{"compound": "chalcopyrite copper aluminum disulfide", "method": "PBEsol, of the electrons alone", "index of refraction": 2.629, "birefringence": 0.014, "experiment": "refractive index = 2.4 (chalcopyrite)"}
{"compound": "PaPtP", "space_group": "P6₃/mmc, No. 194", "method": "r2SCAN", "volume per atom [Å³ per atom]": 19.1}
{"compound": "CaLa₂Si₂Te₂", "space_group": "P3̄m1, No. 164", "method": "phonons alone in r2SCAN, at 300 K", "electron MFP at room temperature from r²SCAN [nm]": 5.9}
{"compound": "KNa₂TaO₄", "space_group": "P2/c, No. 13", "method": "r2SCAN", "mass per unit volume [g/cm³]": 4.84, "atomization energy per atom [eV per atom]": 5.24}
{"compound": "BaHSeI", "space_group": "P63mc", "method": "r2SCAN+rVV10", "remark": "without LO-TO splitting", "top zone-centre optical mode [cm⁻¹]": 2419}
{"compound": "LuBr", "space_group": "R3̄m, No. 166", "method": "r2SCAN+rVV10", "remark": "the magnetic order is undecided", "site magnetic moment (max.) [μB]": 0.23, "magnetisation μ0M [T]": 0.14, "unsigned degree of spin polarisation at EF [%]": 59, "energy gain of the FM state over the most stable alternative spin configuration [meV per magnetic atom]": 0.0}
{"compound": "Cs3Te", "space_group": "I-42m", "method": "r2SCAN+rVV10", "mass per unit volume [g/cm³]": 3.62, "energy relative to the most stable decomposition products [meV atom⁻¹]": 88, "atomization energy per atom [eV per atom]": 2.06, "density of states at the Fermi energy [per eV per atom]": 0.24}
{"compound": "RaBaTi₂O₆", "space_group": "R3m, No. 160", "method": "r2SCAN", "magnetic moment [μB/atom]": 0.00}
{"compound": "LiZn₂O(BO₃)", "space_group": "Pc, No. 7", "method": "G₀W₀@r2SCAN", "G0W0-corrected r2SCAN minimum direct band gap [eV]": 5.17, "G₀W₀/r²SCAN gap difference Eg(direct) − Eg(fundamental) [eV]": 0.00}
{"compound": "Li₂IrTlH₆", "space_group": "R3m, No. 160", "method": "r2SCAN", "theoretical energy band gap [eV]": 3.28}
{"compound": "Zr₃N₂S", "space_group": "P6₃/mmc, No. 194", "method": "r2SCAN+rVV10", "mass per unit volume [g/cm³]": 6.73, "atomization energy per atom [eV per atom]": 7.02, "density of states at the Fermi energy [per eV per atom]": 0.25}
{"compound": "TlBiO₂", "space_group": "Pmm2, No. 25", "method": "r2SCAN", "magnetic moment [μB/atom]": 0.00}
{"compound": "Ba2H3Br", "space_group": "P-3m1", "method": "r2SCAN+rVV10", "largest principal effective mass of holes [mₑ]": 28.11, "separation ΔE between the top valence band and the next lower band at the hole band edge [eV]": 2.50, "minimum CB to CB+1 separation ΔE_min around the CBM [eV]": 0.93, "smallest energy separation to the next band among states near the valence band maximum [eV]": 2.26, "mean effective mass m* of the heavier charge carrier [mₑ]": 0.53, "heavier-to-lighter carrier mean effective mass ratio": 1.10}
{"compound": "cristobalite-like germanium diselenide", "space_group": "I4̄2d, No. 122", "method": "HSE06", "theoretical smallest direct gap [eV]": 2.71, "experiment": "GeSe2 (P21/c): band gap = 2.5 eV (crystalline)"}
{"compound": "InAlO3", "space_group": "P63/mmc", "method": "r2SCAN, averaged at 300 K", "average hole effective mass [mₑ]": 2.02}
{"compound": "BeNb₂O₄", "space_group": "Pm, No. 6", "method": "r2SCAN", "magnetic moment [μB/atom]": 0.00}
{"compound": "Y₃S₂", "space_group": "P3̄m1, No. 164", "method": "r2SCAN", "ΔEf [eV per atom]": -1.79}
{"compound": "HfAu2", "space_group": "I4/mmm", "method": "r2SCAN", "mass per unit volume [g/cm³]": 17.27, "atomization energy per atom [eV per atom]": 5.00, "density of states at the Fermi energy [per eV per atom]": 0.365}
{"compound": "LaVGe₃", "space_group": "P6₃/mmc, No. 194", "method": "r2SCAN", "site magnetic moment (max.) [μB]": 1.59, "magnetisation μ0M [T]": 0.00, "unsigned degree of spin polarisation at EF [%]": 0.0, "energy gain of the FM state over the most stable alternative spin configuration [meV per magnetic atom]": -140}
{"compound": "γ-indium monoselenide", "system": "start: r²SCAN", "method": "GW (G₀W₀@r2SCAN)", "theoretical energy band gap [eV]": 1.44, "experiment": "band gap = 1.25 eV (γ, single crystal, 298 K, PL peak energy, exfoliated multilayer flake about 20 nm thick, photoluminescence)"}
{"compound": "BaAcNi3As3O", "space_group": "P4/nmm", "method": "r2SCAN, from the Fermi surface", "mean plasma energy ħω_p [eV]": 3.94}
{"compound": "Li2SrSiS4", "space_group": "I-42m", "method": "r2SCAN", "ΔEf [eV per atom]": -1.58}
{"compound": "La₂PtI₂", "space_group": "R3̄m, No. 166", "method": "rev-vdW-DF2", "mass per unit volume [g/cm³]": 6.90, "density of states at the Fermi energy [per eV per atom]": 0.228}
{"compound": "KLiBe2F6", "space_group": "I4", "method": "r2SCAN+rVV10", "remark": "without LO-TO splitting", "top zone-centre optical mode [cm⁻¹]": 960}
{"compound": "LiMgSBr", "space_group": "P4/nmm, No. 129", "method": "r2SCAN", "mass per unit volume [g/cm³]": 3.12, "energy relative to the most stable decomposition products [meV atom⁻¹]": 32}
{"compound": "PtAu4", "space_group": "I4/m", "method": "r2SCAN", "ΔEf [eV per atom]": 0.03}
{"compound": "Ca₈Si₁₉O₄₀F₁₂", "space_group": "P1, No. 1", "method": "r2SCAN", "static εr": 5.2}
{"compound": "KFeS2", "space_group": "C2/c", "method": "r2SCAN", "site magnetic moment (max.) [μB]": 3.24, "magnetisation μ0M [T]": 0.00, "experiment": "ordered moment = 2.43 μB (powder, for Fe, neutron diffraction)"}
{"compound": "chalcopyrite-type zinc germanium phosphide", "method": "r2SCAN+rVV10", "mass per unit volume [g/cm³]": 4.21, "energy relative to the most stable decomposition products [meV atom⁻¹]": -46, "atomization energy per atom [eV per atom]": 3.49, "experiment": "density = 4.17 g/cm³ (chalcopyrite)"}
{"compound": "Ir3Ge7-type molybdenum antimonide", "method": "r2SCAN", "ΔEf [eV per atom]": 0.00}
{"compound": "Li5OBr3", "space_group": "Immm", "method": "r2SCAN", "ΔEf [eV per atom]": -1.80}
{"compound": "LiBaCl₃", "space_group": "R3̄c, No. 167", "method": "r2SCAN", "high-frequency dielectric constant ε∞": 3.09, "min ω_opt(Γ) [cm⁻¹]": -22, "highest zone-centre phonon wavenumber with the longitudinal-optical (LO) correction [cm⁻¹]": 336}